crystal & symmetry & system & method & remark & result & experiment \\
\hline
SiH3(NMe2) adsorbed on bare Cu(111) & - & coverage 1.14 per nm², intact & RPA@PBEsol//r²SCAN+rVV10 & not checked against measurements; the RPA's k-mesh may be too coarse & ΔE_ads (negative means binding) -0.50 eV & - \\
the gas-phase dissociative ionization e⁻ + SnH2(NH3) → SnH(NH3) + H⁺ + 2 e⁻ & - & - & CCSD(T)//ωB97X-D3(BJ) & not checked against measurements & thermochemical reaction threshold ΔE(0 K) 16.37 eV & - \\
Si(100)-(2×1):H with one H on each dimer atom & - & etch step (*Si)SiF3 + H2O(g) → *SiH + SiF3(OH)(g) (H2O breaking the last Si-Si back bond; once the site has reacted with 2 HF), 1.18 nm² slab cell & rev-vdW-DF2//r²SCAN+rVV10 & not checked against measurements & adsorption energy of the reactant in the initial state, negative when bound -0.22 eV; reaction energy ΔE = E(separated products) − E(separated reactants) -1.03 eV; energy change from the separated reactants to the products as adsorbed, desorption not included -1.36 eV; desorption energy (E_des) of the gas-phase product 0.32 eV & - \\
an N vacancy near the interface of Al2O3 on GaN(0001) & - & 1.5 Å into the GaN from interface 1, the Ga face, (0001), of GaN against Al2O3, at a site bonded to 4 Ga & HISS & one site in one model; a metastable level in HSE06; the same calculation in HSE06 missed its lab check & E(0/-1) − EV, with EV of GaN 3.24 eV & - \\
face-centered cubic silver & - & point defect Mn(Ag) & RPBE & the same calculation in PBEsol missed its lab check & isotropic elastic dipole (positive for lattice expansion) -1.1 eV & - \\
perovskite SrTiO3 with 4 Sr replaced by Ba in a supercell of 8 formula units & - & one quasi-random cell, (110) film at +2% biaxial strain, space group Cc, pseudocubic axes a ≤ b, single domain at 0 K and fixed strain & DFT (PBEsol) & the same calculation in r2SCAN+rVV10 missed its lab check; for one orientation of the dopants; the cell is polar, so this may be a frozen ferroelectric's response; omits the quantum motion that keeps real SrTiO3 non-polar & effective dielectric constant perpendicular to the film plane over a ±1 MV/cm field range 88.8; P_ind normal to the film (E = 1 MV/cm) 7.78 μC/cm²; capacitive energy density at 1 MV/cm (E ⊥ film plane) 4.23 J/cm³ & - \\
CuAl2 & I4/mcm & Sb on Cu's site & DFT (PBEsol) & not checked against measurements & formation energy above that of the most favorable Sb site, at the Cu-rich extreme where the formation energy of a native defect falls to zero 2.06 eV; formation energy above that of the most favorable Sb site, at the Al-rich extreme where the formation energy of a native defect falls to zero 0.73 eV; relative formation energy of Sb (most stable site = 0) at chemical potentials midway between the two limits 1.40 eV & - \\
Hf on In's site with added H near the interface of amorphous HfO2 on amorphous In2O3 & - & 3.0 Å into the amorphous In2O3 from interface 1 & hybrid DFT (HSE06) & one site in one model; includes a wider rearrangement of the stack; not checked against measurements & EB, positive when bound, relative to interstitial H 4.9 Å deep in amorphous In2O3, EF = E_VBM of amorphous In2O3 0.04 eV; binding energy versus interstitial H 4.9 Å into amorphous In2O3, positive if bound, EF at the center of the a-In2O3 band gap 0.04 eV & - \\
single Ru adatom on 2 ML pseudomorphic Rh/Ru(0001) & - & - & transition-state theory on PBEsol & not checked against measurements; functionals disagree on its spin; the added element's arrangement is assumed & hop frequency per pathway in the easiest direction at 25 °C 110000 s⁻¹; hop frequency per pathway in the easiest direction at 100 °C 3.6e+06 s⁻¹; hop frequency per pathway in the easiest direction at 250 °C 2e+08 s⁻¹; hop frequency per pathway in the easiest direction at 400 °C 1.8e+09 s⁻¹ & - \\
GaAl7N8 & #8 & point defect Co(Al), ordered compound, not a random alloy, Wyckoff site 2a, 4 × N at d_avg = 1.90 Å & r²SCAN with HSE06 band edges & such peaks were too low in GaN; this method missed its lab check on levels & photoluminescence peak energy for radiative recombination of a conduction-band electron with the defect in charge state 0 2.27 eV & - \\
substitutional chlorine impurity (Cl_O) in low-density (5.24 g cm⁻³) amorphous InGaZnO4 & - & at an O position whose bonds measured 1.86 and 1.90 Å to Ga and 2.03 and 2.27 Å to Zn before the defect was created & DFT (r2SCAN) & a learned potential made the glass; not checked against measurements; one site in one model & V_O filling energy per ½Cl2 (charge 0 vacant, +1 occupied, εF at the CBM, negative if energy is released) -2.41 eV; V_O filling energy per ½Cl2 (charge +2 vacant, +1 occupied, εF at the CBM, negative if energy is released) -1.73 eV & - \\
Al3Sc (scandium trialuminide) & #221 & - & RPBE on rescaled r²SCAN geometries & - & enthalpy of formation -0.44 eV per atom & formation enthalpy = -174 kJ/mol (L12 ordered cubic, 300 K) \\
Σ51 (551)[1-10] symmetric tilt grain boundary in fluorite CoSi2 & - & - & RPBE & not checked against measurements; may include another fault beside the boundary; a lower structure may exist; may depend on the cell's size & W_sep 2.22 J m-2 & - \\
perovskite SrTiO3 with 6 Ca for Sr in 8 formula units & - & one quasi-random cell, stress-free, space group P42mc, pseudocubic axes a ≤ b ≤ c & DFT (PBEsol) & the same calculation in PBEsol on the r2SCAN+rVV10 structure missed its lab check & ion-clamped dielectric constant in the a direction 6.06; b-axis optical permittivity 6.06; ε∞ along c 5.63 & - \\
MoClBr + Br⁺ dissociation channel of isolated MoClBr2⁺ & - & - & ωB97M-V//ωB97X-D3(BJ) & not checked against measurements & E_diss at 0 K 6.00 eV & - \\
gaseous CHFClI⁻ & - & doublet, in loosely held pieces, anion of: chlorofluoroiodomethane & ωB97X-D3(BJ) & - & Hirshfeld spin density on H 0.04; Hirshfeld spin density on F 0.11; Hirshfeld spin density on Cl 0.15; Hirshfeld spin density on I 0.01 & - \\
Cu2O(100) with 5.6 bridging OH per nm² (a model of copper's native oxide) & - & MoCl5 adsorbed on a full inhibitor layer of ethanol (bound by EtOH + OH* → C2H5O* + H2O; 5.6 per nm²), 1.43 nm² cell & transition-state theory on optB88-vdW//r²SCAN+rVV10 & not checked against measurements; the adsorbed precursor is ionized, so this holds only at about one per cell; with estimated vibrations & Ea(molecular desorption, 400 °C) in the Arrhenius rate law 0.93 eV; log10 of the molecular desorption rate constant in s⁻¹ at 250 °C 7.5; log10 of the molecular desorption rate constant in s⁻¹ at 400 °C 9.6; log10 of the molecular desorption rate constant in s⁻¹ at 550 °C 10.8 & - \\
aqueous cleavage of the Si-O bond of Si(OH)2-O in the ring Si(OH)2O(SiH2O)2 (a cluster model of strained SiO2) by acid hydrolysis with H3O⁺ & - & associative attack at 1 molar etchant, with 3 more water molecules included explicitly & B3LYP-D4/C-PCM & this method missed its lab check; probably too high, as the hydronium must stay beside the bond & free energy rise between the two structures that determine the ωB97M-V barrier (25 °C) 96.6 kJ/mol & - \\
Rh2Sb & #62 & r²SCAN geometry, b < a < c setting & LAK & - & a-axis ρ₀λ figure of merit in the constant-mean-free-path approximation 27.0 ×10⁻¹⁶ Ω m²; ρ₀λ product along b (constant mean free path approximation) 20.4 ×10⁻¹⁶ Ω m²; resistivity–mean free path product for transport along c, constant-λ approximation 17.8 ×10⁻¹⁶ Ω m²; resistivity times electron mean free path (same λ for all states, from the directional mean of the conductivity) 21.1 ×10⁻¹⁶ Ω m² & - \\
CuI···SiH2Cl2 precursor complex on the gas-phase oxidative-addition pathway to CuH(SiHCl2)I & - & calculated as a singlet & r²SCAN-D4//ωB97X-D3(BJ) & not checked against measurements & H_rel (298 K, separated reactants as zero) -95.6 kJ/mol & - \\
dissociative electron ionisation of an isolated SiF4 molecule into SiF3⁺, atomic fluorine and 2 outgoing electrons & - & - & ωB97M-V//ωB97X-D3(BJ) & not checked against measurements & thermochemical reaction threshold ΔE(0 K) 16.02 eV & - \\
Al0.67Sc0.33N (wurtzite), Ga content 16.7% of cation sites & - & film orientation (0001), +3% biaxial strain, single quasi-random Al24Sc16Ga8N48 supercell, mono-domain & DFT-LDA & not checked against measurements & 33 component of the piezoelectric stress tensor e 3.86 C m⁻²; 31 component of the piezoelectric stress tensor e -0.75 C m⁻²; 15 component of the piezoelectric stress tensor e -0.11 C m⁻²; e31,f piezoelectric coefficient of a substrate-clamped film -4.38 C m⁻² & - \\
the gas-phase dissociation InCl2(OtBu)⁻ → InCl2 + OtBu⁻ & - & - & ωB97M-V//ωB97X-D3(BJ) & not checked against measurements & E_diss at 0 K 3.34 eV & - \\
TiSi2 & Fddd & interstitial F, most stable site, F taken from F2 gas & RPBE on rescaled r²SCAN geometries & not checked against measurements & heat of solution without zero-point correction 0.35 eV; zero-point-corrected dissolution energy (zero-point term from r²SCAN) 0.37 eV & - \\